Compound; Space group; Case; Method; Result; measured
L12 CrNi3; Pm-3m; -; DFT (r2SCAN); "density ρ 8.620 g/cc; mean nearest-neighbor separation 2.495 angstrom; cell parameter a 3.529 angstrom; average Ni-site bond length (12 nearest neighbors) 2.495 angstrom"; -
tetragonal Ag2AlBSe4; I-4; -; DFT (r2SCAN); "density ρ 5.419 g/cc; mean nearest-neighbor separation 2.265 angstrom; cell parameter a 5.866 angstrom; unit-cell parameter c 10.14 angstrom; average Ag-site bond length (4 nearest neighbors) 2.660 angstrom"; -
orthorhombic ordered In0.5Al0.5; Pmmn; -; DFT (PBEsol); "density ρ 5.300 g/cc; mean nearest-neighbor separation 2.862 angstrom; cell parameter a 2.957 angstrom; length of lattice vector b 4.264 angstrom; unit-cell parameter c 7.048 angstrom; average Al-site bond length (12 nearest neighbors) 3.165 angstrom"; -
L12 ZrIr3; Pm-3m; -; DFT (r2SCAN); "density ρ 17.93 g/cc; mean nearest-neighbor separation 2.796 angstrom; cell parameter a 3.955 angstrom; average Zr-site bond length (12 nearest neighbors) 2.796 angstrom"; a = 3.94 Å (diffraction)
orthorhombic Rb2PtP2; Cmcm; -; DFT (r2SCAN); "density ρ 4.889 g/cc; mean nearest-neighbor separation 2.717 angstrom; cell parameter a 6.557 angstrom; length of lattice vector b 14.34 angstrom; unit-cell parameter c 6.182 angstrom; mean distance between the Rb site and its first-shell neighbors 3.676 angstrom"; -
tetragonal PdZnAgCu; P4mm; -; DFT (r2SCAN); "density ρ 10.00 g/cc; mean nearest-neighbor separation 2.572 angstrom; cell parameter a 2.999 angstrom; unit-cell parameter c 6.335 angstrom; average Zn-site bond length (12 nearest neighbors) 2.719 angstrom"; -
tetragonal Mo2RhNi; P4/mmm; -; DFT (r2SCAN); "density ρ 10.66 g/cc; mean nearest-neighbor separation 2.663 angstrom; cell parameter a 3.766 angstrom; unit-cell parameter c 3.884 angstrom; average Rh-site bond length (12 nearest neighbors) 2.691 angstrom"; -
trigonal CsMgRhCl6; P312; -; DFT (r2SCAN); "density ρ 2.892 g/cc; mean nearest-neighbor separation 2.496 angstrom; cell parameter a 6.286 angstrom; unit-cell parameter c 7.935 angstrom; average Cs-site bond length (6 nearest neighbors) 3.463 angstrom"; -
cubic MgRuCuSi; F-43m; -; DFT (r2SCAN); "density ρ 6.901 g/cc; mean nearest-neighbor separation 2.569 angstrom; cell parameter a 5.933 angstrom; average Cu-site bond length (8 nearest neighbors) 2.569 angstrom"; -
cubic NbPtCu4; F-43m; biaxial ε_∥ = +1.6%, (110) plane; DFT (r2SCAN); "density ρ 11.47 g/cc; mean nearest-neighbor separation 2.516 angstrom; minimum distance from Pt to its nearest neighbors 2.787 angstrom; d_max from Pt to its first coordination shell 2.983 angstrom; lattice strain Δd/d_0 of the (110) planes -1.335 %"; -
orthorhombic La3P2Se; Immm; -; DFT (r2SCAN); "density ρ 5.500 g/cc; mean nearest-neighbor separation 2.995 angstrom; cell parameter a 4.288 angstrom; length of lattice vector b 6.076 angstrom; unit-cell parameter c 12.92 angstrom; average Se-site bond length (6 nearest neighbors) 3.091 angstrom"; -
cubic ZrIrP; F-43m; -; DFT (r2SCAN); "density ρ 9.605 g/cc; mean nearest-neighbor separation 2.604 angstrom; cell parameter a 6.013 angstrom; average P-site bond length (4 nearest neighbors) 2.604 angstrom"; -
tetragonal ordered LiMg0.5Hg0.5Bi; P-4m2; -; DFT (r2SCAN); "density ρ 6.844 g/cc; mean nearest-neighbor separation 2.948 angstrom; cell parameter a 4.845 angstrom; unit-cell parameter c 6.789 angstrom; average Bi-site bond length (8 nearest neighbors) 2.958 angstrom"; -
orthorhombic ScHf3N4; Cmmm; -; DFT (PBEsol); "density ρ 11.68 g/cc; mean nearest-neighbor separation 2.242 angstrom; cell parameter a 6.355 angstrom; length of lattice vector b 8.969 angstrom; unit-cell parameter c 3.175 angstrom; average Hf-site bond length (6 nearest neighbors) 2.244 angstrom"; -
RbTlSe; R3m; -; DFT (r2SCAN); "density ρ 5.428 g/cc; mean nearest-neighbor separation 3.115 angstrom; cell parameter a 4.581 angstrom; unit-cell parameter c 18.62 angstrom; average Se-site bond length (6 nearest neighbors) 3.175 angstrom"; -
monoclinic Ca6SeS4; C2/m; -; hybrid DFT (HSE06); "density ρ 2.639 g/cc; mean nearest-neighbor separation 2.848 angstrom; cell parameter a 6.998 angstrom; length of lattice vector b 12.19 angstrom; unit-cell parameter c 6.997 angstrom; ∠(a, c) of the conventional cell 109.2 degrees"; -
orthorhombic ordered Al0.8Ga0.2P0.8As0.2; Imm2; -; DFT (r2SCAN); "density ρ 2.985 g/cc; mean nearest-neighbor separation 2.381 angstrom; cell parameter a 3.899 angstrom; length of lattice vector b 3.899 angstrom; unit-cell parameter c 27.56 angstrom; average Al-site bond length (4 nearest neighbors) 2.390 angstrom"; -
tetragonal Mo2NbSb; P42/mmc; -; DFT (r2SCAN); "density ρ 9.909 g/cc; mean nearest-neighbor separation 2.636 angstrom; cell parameter a 5.142 angstrom; unit-cell parameter c 5.153 angstrom; average Mo-site bond length (14 nearest neighbors) 2.989 angstrom"; -
cubic zinc peroxide; -; biaxial ε_∥ = -0.5%, (110) plane; DFT (r2SCAN); "density ρ 5.622 g/cc; mean nearest-neighbor separation 1.683 angstrom; minimum distance from O to its nearest neighbors 1.480 angstrom; d_max from O to its first coordination shell 1.480 angstrom; lattice strain Δd/d_0 of the (110) planes 0.451 %"; unstrained ZnO2 (Pa-3): density = 5.5 g/cm³
Na4Zr2Se3S3; Cm; -; DFT (PBEsol); "density ρ 3.641 g/cc; mean nearest-neighbor separation 2.615 angstrom; cell parameter a 21.74 angstrom; length of lattice vector b 3.790 angstrom; unit-cell parameter c 7.039 angstrom; ∠(a, c) of the conventional cell 107.2 degrees"; -
hexagonal CaAgP; P63/mmc; -; hybrid DFT (HSE06); "density ρ 4.709 g/cc; mean nearest-neighbor separation 2.724 angstrom; cell parameter a 4.337 angstrom; unit-cell parameter c 7.747 angstrom; average Ca-site bond length (12 nearest neighbors) 3.165 angstrom"; -
monoclinic ordered Ca0.2Sr0.8Se0.6S0.4; Cm; -; DFT (r2SCAN); "density ρ 4.008 g/cc; mean nearest-neighbor separation 2.975 angstrom; cell parameter a 13.65 angstrom; length of lattice vector b 6.144 angstrom; unit-cell parameter c 9.652 angstrom; ∠(a, c) of the conventional cell 134.9 degrees"; -
orthorhombic In3BP3Sb; Amm2; -; DFT (r2SCAN); "density ρ 4.979 g/cc; mean nearest-neighbor separation 2.307 angstrom; cell parameter a 4.062 angstrom; length of lattice vector b 8.055 angstrom; unit-cell parameter c 11.62 angstrom; average In-site bond length (4 nearest neighbors) 2.587 angstrom"; -
V4ZnAlC2; P-6m2; -; DFT (r2SCAN); "density ρ 5.609 g/cc; mean nearest-neighbor separation 2.182 angstrom; cell parameter a 2.897 angstrom; unit-cell parameter c 13.04 angstrom; average Zn-site bond length (12 nearest neighbors) 2.813 angstrom"; -
AuCuGaAl; Cmme; -; DFT (r2SCAN); "density ρ 9.374 g/cc; mean nearest-neighbor separation 2.531 angstrom; cell parameter a 5.066 angstrom; length of lattice vector b 7.395 angstrom; unit-cell parameter c 6.756 angstrom; average Au-site bond length (14 nearest neighbors) 2.994 angstrom"; -
tetragonal Sn4O5; I4/m; -; DFT (PBEsol); "density ρ 6.444 g/cc; mean nearest-neighbor separation 2.227 angstrom; cell parameter a 7.937 angstrom; unit-cell parameter c 4.539 angstrom; mean distance between the O site and its first-shell neighbors 2.364 angstrom"; -
tetragonal CsMg4P3; P4/mmm; -; DFT (r2SCAN); "density ρ 2.655 g/cc; mean nearest-neighbor separation 2.718 angstrom; cell parameter a 4.372 angstrom; unit-cell parameter c 10.57 angstrom; mean distance between the P site and its first-shell neighbors 2.621 angstrom"; -
hexagonal TiCuPt; P63/mmc; -; DFT (r2SCAN); "density ρ 11.58 g/cc; mean nearest-neighbor separation 2.567 angstrom; cell parameter a 4.412 angstrom; unit-cell parameter c 5.212 angstrom; average Cu-site bond length (14 nearest neighbors) 2.825 angstrom"; -
monoclinic Ba2HgSOBr2; Cm; -; hybrid DFT (HSE06); "density ρ 5.109 g/cc; mean nearest-neighbor separation 2.620 angstrom; cell parameter a 14.18 angstrom; length of lattice vector b 4.410 angstrom; unit-cell parameter c 8.515 angstrom; ∠(a, c) of the conventional cell 123.5 degrees"; -
Hf2NbC2N; I4mm; -; DFT (PBEsol); "density ρ 11.68 g/cc; mean nearest-neighbor separation 2.245 angstrom; cell parameter a 3.188 angstrom; unit-cell parameter c 13.65 angstrom; average Nb-site bond length (6 nearest neighbors) 2.260 angstrom"; -
tetragonal BaBe2Sb2; I4/mmm; -; DFT (r2SCAN); "density ρ 5.396 g/cc; mean nearest-neighbor separation 2.755 angstrom; cell parameter a 4.146 angstrom; unit-cell parameter c 14.28 angstrom; average Sb-site bond length (4 nearest neighbors) 2.542 angstrom"; -
cubic MgS (magnesium sulfide); F-43m; -; DFT (r2SCAN); "density ρ 2.072 g/cc; mean nearest-neighbor separation 2.448 angstrom; cell parameter a 5.653 angstrom; avg. distance from S to its 4 NNs 2.448 angstrom"; "a = 5.62 Å (zincblende); MgS (cubic, Fm-3m): density = 2.68 g/cm³ (theoretical density)"